[HSEsol] CuF₂, atomically thin sheet: maximum atom-resolved spin moment = 0.805 μ_B
[MACE-MPA-0 (machine-learned potential)] Cd₂SSe (space group #160), at 3 GPa: mean atomic volume = 26.6 Å³ per atom
[rigid-ion Morse (force field)] Mg₄MnO₅ (space group #139): stiffness matrix element C44 = 97.31 GPa
[SevenNet-l3i5 (machine-learned potential)] LaTi₂SbO₆ (space group #8), at 8 GPa: mean atomic volume = 12.1 Å³ per atom
[PET-OMAD-S (machine-learned potential)] W₂Ag (space group #69), -0.75% uniaxial strain along [100]: mean atomic volume = 16.0 Å³ per atom
[LAK] Ge₂Si₉C (space group #156): density of electronic states g(E) within roughly 0.4 eV on either side of the Fermi level = 0.040 states/eV per atom
[LDA] Mg₂Zn₃O₅ (space group #44): computed electronic band gap = 1.57 eV [observed: Zn0.6Mg0.4O (alloy, wurtzite, P63mc): optical gap 4.35 eV (film, 298 K, approximate, excitonic absorption edge, barrier layers, optical transmittance)]
[LDA] 3R-MoS₂ (space group #160), at 1 GPa: mean atomic volume = 16.6 Å³ per atom [observed: MoS2 (R3m) at ambient pressure: volume 17.61 Å³/atom (diffraction)]
[BLYP] SrInAl₂As (space group #156): density of electronic states g(E) within roughly 0.2 eV on either side of the Fermi level = 0.443 states/eV per atom
[r2SCAN] W₂Si₃Ge (space group #38): unit-cell edge length a = 4.585 Å, b = 4.585 Å, lattice constant c = 7.896 Å, volumetric mass density = 10.50 g/cm³, mean nearest-neighbor separation = 2.604 Å, minimum first-shell distance around Si = 2.576 Å
[MACE-MPA-0 (machine-learned potential)] RuAs (space group #194): energy per atom referenced to the Pnma structure = 131.8 meV/atom
[HSE06@PBE] SnSSe, atomically thin sheet (remark: doubtful): electron affinity = 4.79 eV
[PBEsol] PtNi₃SiGe₃ (space group #6), -2.4% biaxial strain in the (001) plane: d_max from Ge to its first coordination shell = 2.754 Å, strain perpendicular to the (001) plane = 2.929 %
[PBE] rock-salt NaBr (space group Fm-3m): electron effective mass = 0.32 m_e
[CHGNet 0.3.0 (machine-learned potential)] Hf₂Zr₂Se₄Te₃S, atomically thin sheet, +1% uniaxial strain along a shortest lattice vector: energy difference ΔE with respect to the unstrained lattice = 0.196 meV/atom, uniaxial stress as force per unit width (positive for tension) = 0.158 N/m
[HSE06@PBE] Li₂NbBiO₆ (space group #146), +1.2% biaxial strain in the (0001) plane: computed electronic band gap = 2.73 eV
[PBE] Ni3GeSi2 (space group Pmm2), +2% biaxial strain in the (001) plane: d_max from Ni to its first coordination shell = 2.758 Å, strain perpendicular to the (001) plane = -0.994 %
[MACE-MPA-0 (machine-learned potential)] Cd₄S₂SeTe (space group #119): formation enthalpy = -0.42 eV atom⁻¹
[PBE] Pt₃Co₂Al₅ (space group #12): average distance from the Pt site to its 8 nearest neighbors = 2.631 Å
[SCAN] CoAgAl (space group #156), on the lattice of CoCuAl: computed electronic band gap = 0.00 eV
[PBE] TiO₂ (space group #154): mean atomic volume = 20.0 Å³ per atom [observed: TiO2 (P42/mnm): volume 10.39 Å³/atom (diffraction)]
[WC] TaNbC2 (space group P4/mmm), +0.75% uniaxial strain along [110]: computed electronic band gap = 0.00 eV
[r2SCAN] GeSi₅N₈ (space group #82), +2% biaxial strain in the (110) plane: electron effective mass = 0.69 m_e
[r2SCAN] AuIn₂ (space group #164): Debye temperature (elastic) = 120.1 K [observed: AuIn2 (Fm-3m): Debye temperature 187 K]